Computed values

PET-OMat-S (machine-learned potential) gives AuTi2As3 (gold titanium arsenide) (space group P-4m2) a formation energy of -0.49 eV/atom. HSE06 gives LuTaS4 (lutetium tantalum sulfide) (space group C2/c) (+1.5% axial strain along [001] at fixed cross-section) a lowest optical phonon at the zone centre (negative if imaginary) of 67.87 cm⁻¹. PBEsol predicts that α-PbO2-type SnO2 (space group Pbcn) ((001) plane strained biaxially by +2.4%) has a volume of 12.3 Å³/atom. In experiments on unstrained SnO2 (P42/mnm), the volume is 11.91 Å³/atom (diffraction). mBJ predicts that Mg4Sr4Si3Ge (space group Pm) has an electron effective mass of 0.46 m_e. PBEsol predicts that Sn3ZrS7Se (space group R3m) has a theoretical band gap of 0.45 eV. PBEsol gives the Li-Zr-Cu compound LiZrCu4 (space group F-43m) a formation energy of -0.11 eV/atom. HSE06 predicts that Ga2Ag2SSe3 (space group C2) ((001)-plane biaxial strain: +1.6%, cell clamped out of plane) has a lowest optical phonon at the zone centre (negative if imaginary) of 34.94 cm⁻¹. r2SCAN+D3(BJ) gives Ga2TeS (space group P-3m1) a theoretical smallest direct gap of 1.160 eV. r²SCAN predicts that Pt3Sb (platinum antimonide) (space group P6_3/mmc) has a density of 17.45 g/cm³, a mean distance to the nearest neighbour of 2.794 Å, a lattice constant a of 5.601 Å, a lattice constant c of 4.951 Å and a mean distance from the Pt site to its 12 nearest neighbours of 2.878 Å. r²SCAN gives AgNaSn2I6 (silver sodium tin iodide) (space group R3) a formation energy of -0.79 eV/atom. HSE06 gives Ba2LaTaO6 (barium lanthanum tantalum oxide) (space group R-3) a theoretical band gap of 5.19 eV. r²SCAN predicts that LiRhSe2 (lithium rhodium selenide) (space group R-3m) has a volume of 18.4 Å³/atom. r²SCAN predicts that GaBa2SbO6 (space group Fm-3m) has an electron effective mass of 0.18 m_e. r2SCAN+SOC predicts that AuCu5 (space group P-62m) has a theoretical band gap of 0.00 eV. r²SCAN predicts that the Ca-Zn compound Ca2Zn3 (space group Immm) has a density of states within about 0.2 eV of the Fermi level of 0.537 states/eV per atom, a Drude plasma energy (mean over directions) of 4.885 eV and a resistivity times mean free path, ρλ (mean over directions) of 13.91 10⁻¹⁶ Ω m². r²SCAN predicts that BaSrSn (space group F-43m) has an electron effective mass of 0.96 m_e.